DFT results

1. H$_{12}$CuSnN$_{2}$O$_{6}$ (#2), (100) in-plane biaxial strain of +3%: PET-OMat-S+D3(BJ) (machine-learned potential) volume 8.0 Å³/atom [measured: unstrained H12CuSnN2O6 (P-1): volume = 7.88 Å³/atom (diffraction)]
2. Ge3Si7 (R3m), +1.6% biaxial strain in the (010) plane: PET-OMAD-S (machine-learned potential) volume 21.2 Å³/atom
3. IrNi$_{3}$GeSi$_{3}$ (#6), (001) in-plane biaxial strain of -0.75%: PBEsol volume 12.8 Å³/atom
4. Pd (#225): PBEsol volume 14.6 Å³/atom [measured: volume = 14.75 Å³/atom (diffraction)]
5. TaNiSi$_{2}$ (#31): PBE volume 13.4 Å³/atom
6. PdNi$_{7}$Ge$_{4}$Si$_{4}$ (#6), ε_[001] = -0.8%, uniaxial: PET-MAD-S 1.6 (machine-learned potential) volume 13.0 Å³/atom
7. HfCo$_{2}$ (#227), at 6 gigapascals: PBE volume 13.0 Å³/atom [measured: HfCo2 (Fd-3m) at ambient pressure: volume = 13.68 Å³/atom (diffraction)]
8. alpha-Bi: PBE volume 36.8 Å³/atom [measured: volume = 35.38 Å³/atom (diffraction)]
9. face-centered cubic Nb: WC volume 18.2 Å³/atom [measured: Nb (Im-3m): volume = 18.07 Å³/atom (diffraction)]
10. Fe$_{2}$Co$_{21}$B$_{6}$ (#225): MACE-MPA-0 (machine-learned potential) volume 9.8 Å³/atom
11. CoCuAl$_{5}$ (#8), (010) in-plane biaxial strain of -1%: PET-OMat-S (machine-learned potential) volume 14.2 Å³/atom
12. HfSnSSe$_{3}$ (#156), (0001) in-plane biaxial strain of -3%: PET-OMAD-S+D3(BJ) (machine-learned potential) volume 21.8 Å³/atom
13. Na$_{2}$FeO$_{4}$ (#63), (001) in-plane biaxial strain of -2.4%: PET-OMat-S (machine-learned potential) volume 13.7 Å³/atom
14. Ba2TiSnO6 (Fm-3m), at 6 GPa: LDA volume 12.5 Å³/atom
15. HfCoNiSi2 (I-4m2): PET-OMat-S (machine-learned potential) volume 13.4 Å³/atom
16. Hf$_{2}$TaNbC$_{4}$ (#12): PBEsol volume 11.5 Å³/atom